Calculated properties

Fe-Co-Pt compound FeCo$_{3}$Pt [P2$_{1}$/m], P = 8 GPa by EAM (force field) -> volume per atom 11.2 A^3/atom
bismuth aluminum oxide (Bi$_{3}$AlO$_{6}$) [R3], P = 9 GPa by CHGNet 0.3.0 (machine-learned potential) -> volume per atom 13.1 A^3/atom
Pt$_{5}$S$_{3}$Se$_{6}$Te [P3m1], +1.5% (0001) biaxial strain by rev-vdW-DF2 -> volume per atom 20.2 A^3/atom
ZrTe [Fm-3m] by SCAN -> volume per atom 25.0 A^3/atom; vs experiment: ZrTe (P-6m2): volume 23.68 Å³/atom (diffraction)
strontium bismuth fluoride (SrBiF$_{6}$) [R$\bar{3}$m], P = 8 GPa by LDA -> volume per atom 12.9 A^3/atom
LiScSeTe [R3m] by r2SCAN -> volume per atom 29.4 A^3/atom
tin chromium telluride (Sn$_{2}$CrTe$_{6}$) [C2/m] by r²SCAN+rVV10 -> volume per atom 29.6 A^3/atom
arsenopyrite-type RhSb$_{2}$ by r2SCAN -> volume per atom 22.1 A^3/atom; vs experiment: volume 21.58 Å³/atom (diffraction)
CsICl$_{6}$ [R$\bar{3}$] by r2SCAN -> volume per atom 31.4 A^3/atom
alpha-cristobalite SiO2 [P41212] by LDA -> volume per atom 11.9 A^3/atom; vs experiment: volume 14.36 Å³/atom (301 K, diffraction)
Ta-Rh-In compound Ta$_{2}$Rh$_{2}$In [I4/mmm] by HSE06 -> volume per atom 16.8 A^3/atom
barium cadmium oxide (BaCdO$_{2}$) [P4/nmm] by LDA -> volume per atom 17.0 A^3/atom; vs experiment: BaCdO2 (Pnma): volume 16.86 Å³/atom (diffraction)
Ir-Rh-In compound IrRh$_{6}$In [P4/mmm], +3% uniaxial deformation along [001] by r²SCAN+SOC -> volume per atom 14.6 A^3/atom
barium sulfide (BaS) [P6$_{3}$mc] by PBEsol+D3(BJ) -> volume per atom 36.2 A^3/atom; vs experiment: BaS (Fm-3m): volume 32.58 Å³/atom (diffraction)
CSe2 [P42/mnm] by HSE06+D3 -> volume per atom 35.7 A^3/atom
Co-Ga-Al compound CoGaAl [P4$_{2}$/mmc] by r2SCAN -> volume per atom 14.5 A^3/atom
lanthanum gold germanide (La$_{4}$Au$_{3}$Ge) [Pmm2] by r²SCAN+SOC -> volume per atom 27.7 A^3/atom
Mo-Pd compound MoPd$_{2}$ [Cmcm] by r2SCAN -> volume per atom 14.9 A^3/atom
Zn$_{2}$InPN$_{4}$ [I$\bar{4}$] by MACE-MPA-0 (machine-learned potential) -> volume per atom 11.9 A^3/atom
CsKNa$_{2}$Cd$_{4}$P$_{4}$ [I4mm] by r2SCAN -> volume per atom 26.6 A^3/atom
MgZn$_{2}$InGaO$_{6}$ [Pm], +0.5% (001) biaxial strain by PBEsol -> volume per atom 12.0 A^3/atom
Ti-Cu-Al compound Ti$_{5}$CuAl$_{4}$ [P4/mmm] by SevenNet-l3i5 (machine-learned potential) -> volume per atom 15.8 A^3/atom
Ta-Pd compound TaPd [R$\bar{3}$m] by PBEsol -> volume per atom 16.0 A^3/atom
Sr$_{2}$Ca$_{2}$Sb$_{2}$S [I4/mmm] by HSE06 -> volume per atom 33.0 A^3/atom
Y-Pt-Ga compound Y$_{4}$PtGa$_{3}$ [Imm2], P = 0.5 GPa by PET-MAD-S 1.6 (machine-learned potential) -> volume per atom 23.3 A^3/atom
zircon-type ScVO$_{4}$, -2.4% uniaxial deformation along [001] by PET-MAD-S 1.6 (machine-learned potential) -> volume per atom 11.6 A^3/atom; vs experiment: unstrained ScVO4 (I41/amd): volume 11.79 Å³/atom (296 K, diffraction)
Zn$_{3}$STe$_{2}$ [Imm2] by r2SCAN -> volume per atom 25.3 A^3/atom
thallium manganese fluoride (Tl$_{2}$MnF$_{4}$) [I4/mmm] by WC -> volume per atom 16.9 A^3/atom
stannite-type Cu$_{2}$ZnSiTe$_{4}$ by optB88-vdW -> volume per atom 28.1 A^3/atom
Sc-Cu-Hg compound Sc$_{3}$Cu$_{2}$Hg [P4/mmm] by LDA -> volume per atom 17.4 A^3/atom
Y-Cu-Ga compound Y$_{2}$Cu$_{2}$Ga [Cmmm] by PBEsol -> volume per atom 19.3 A^3/atom
Ir-Cu-Al compound IrCuAl$_{2}$ [Cmme] by HSEsol+SOC -> volume per atom 13.1 A^3/atom